{"formula": "NiSi3P4", "sg": "I-42m, No. 121", "xc": "HSE06", "maximum phonon frequency ω_max at Γ (HSE06, no NAC) [cm^-1]": 524, "band strength A of the most intense infrared absorption with the HSE06 hybrid functional [km/mol per formula unit]": 939, "total IR intensity per unit volume (HSE06) [km/mol per Å³]": 17.68, "fraction of the total IR intensity in the strongest line (HSE06) [%]": 39, "ν (strongest IR line, HSE06) [cm^-1]": 517}
{"formula": "Ga2ZrF6", "sg": "P-3m1, No. 164", "xc": "HSE06+D3", "maximum phonon frequency ω_max at Γ (HSE06, no NAC) [cm^-1]": 612, "fraction of the total IR intensity in the strongest line (HSE06) [%]": 53, "band strength A of the most intense infrared absorption with the HSE06 hybrid functional [km/mol per formula unit]": 2605, "total IR intensity per unit volume (HSE06) [km/mol per Å³]": 28.12, "ν (strongest IR line, HSE06) [cm^-1]": 428}
{"formula": "alpha-BeCl2", "xc": "HSE06+D3", "maximum phonon frequency ω_max at Γ (HSE06, no NAC) [cm^-1]": 710, "fraction of the total IR intensity in the strongest line (HSE06) [%]": 59, "band strength A of the most intense infrared absorption with the HSE06 hybrid functional [km/mol per formula unit]": 618, "total IR intensity per unit volume (HSE06) [km/mol per Å³]": 16.27, "ν (strongest IR line, HSE06) [cm^-1]": 508}
{"formula": "AgZn2GaSe4", "sg": "I-42m, No. 121", "xc": "HSE06", "maximum phonon frequency ω_max at Γ (HSE06, no NAC) [cm^-1]": 250, "band strength A of the most intense infrared absorption with the HSE06 hybrid functional [km/mol per formula unit]": 506, "total IR intensity per unit volume (HSE06) [km/mol per Å³]": 7.21, "fraction of the total IR intensity in the strongest line (HSE06) [%]": 36, "ν (strongest IR line, HSE06) [cm^-1]": 202}
{"formula": "xanthoconite Ag3AsS3", "xc": "HSE06", "maximum phonon frequency ω_max at Γ (HSE06, no NAC) [cm^-1]": 388, "HSE06 differential Raman cross section per unit volume of the most intense peak between 150 and 450 cm⁻¹ [10⁻⁹ per cm and steradian]": 1394.4, "total Raman dS/dΩ (HSE06, non-LO modes, 150–450 cm⁻¹) [10⁻⁹ per cm and steradian]": 2958.7, "Raman area ratio A_peak/A_total (strongest peak within 150–450 cm⁻¹ over full spectrum, HSE06) [%]": 37, "wavenumber of the most intense Raman band in the 150–450 cm⁻¹ region at the HSE06 level [cm^-1]": 387, "measured": "Ag3AsS3 (R3c): highest zone-centre phonon 364 cm⁻¹ (powder, 77 K, infrared absorption)"}
{"formula": "AgCu2PS4", "sg": "I-4", "xc": "HSE06", "maximum phonon frequency ω_max at Γ (HSE06, no NAC) [cm^-1]": 506, "band strength A of the most intense infrared absorption with the HSE06 hybrid functional [km/mol per formula unit]": 1177, "total IR intensity per unit volume (HSE06) [km/mol per Å³]": 13.43, "fraction of the total IR intensity in the strongest line (HSE06) [%]": 58, "ν (strongest IR line, HSE06) [cm^-1]": 496}
{"formula": "ZnS", "sg": "P6222, No. 180", "xc": "HSE06+D3", "maximum phonon frequency ω_max at Γ (HSE06, no NAC) [cm^-1]": 351, "fraction of the total IR intensity in the strongest line (HSE06) [%]": 50, "band strength A of the most intense infrared absorption with the HSE06 hybrid functional [km/mol per formula unit]": 353, "total IR intensity per unit volume (HSE06) [km/mol per Å³]": 20.36, "ν (strongest IR line, HSE06) [cm^-1]": 278, "measured": "ZnS (F-43m): highest zone-centre phonon 277.5 cm⁻¹ (16 K, Raman scattering)"}
{"formula": "InSbSe", "sg": "Pnma, No. 62", "xc": "HSE06+D3", "remark": "relaxed again to a volume 9% smaller than its try's", "maximum phonon frequency ω_max at Γ (HSE06, no NAC) [cm^-1]": 229, "HSE06 Raman efficiency of the most intense line above 50 cm⁻¹ [10⁻⁹ per cm and steradian]": 21848.9, "integrated intensity of the strongest Raman mode normalized to the total spectral area, calculated with HSE06 [%]": 26, "total Raman scattering efficiency above 50 cm⁻¹ (HSE06, LO modes excluded) [10⁻⁹ per cm and steradian]": 85049.8}
{"formula": "CaNdAlO4", "sg": "I4mm, No. 107", "xc": "HSE06", "maximum phonon frequency ω_max at Γ (HSE06, no NAC) [cm^-1]": 756, "band strength A of the most intense infrared absorption with the HSE06 hybrid functional [km/mol per formula unit]": 1616, "total IR intensity per unit volume (HSE06) [km/mol per Å³]": 69.68, "fraction of the total IR intensity in the strongest line (HSE06) [%]": 28, "ν (strongest IR line, HSE06) [cm^-1]": 180}
{"formula": "ZnInAlS4", "sg": "I-4, No. 82", "xc": "HSE06", "maximum phonon frequency ω_max at Γ (HSE06, no NAC) [cm^-1]": 449, "band strength A of the most intense infrared absorption with the HSE06 hybrid functional [km/mol per formula unit]": 686, "total IR intensity per unit volume (HSE06) [km/mol per Å³]": 15.63, "fraction of the total IR intensity in the strongest line (HSE06) [%]": 27}
{"formula": "SrLaMnSbO6", "sg": "Pc, No. 7", "xc": "HSE06", "maximum phonon frequency ω_max at Γ (HSE06, no NAC) [cm^-1]": 684, "band strength A of the most intense infrared absorption with the HSE06 hybrid functional [km/mol per formula unit]": 856, "total IR intensity per unit volume (HSE06) [km/mol per Å³]": 56.63, "fraction of the total IR intensity in the strongest line (HSE06) [%]": 11}
{"formula": "AlVO4", "sg": "P-1, No. 2", "xc": "HSE06", "maximum phonon frequency ω_max at Γ (HSE06, no NAC) [cm^-1]": 1089, "band strength A of the most intense infrared absorption with the HSE06 hybrid functional [km/mol per formula unit]": 783, "total IR intensity per unit volume (HSE06) [km/mol per Å³]": 87.75, "fraction of the total IR intensity in the strongest line (HSE06) [%]": 13}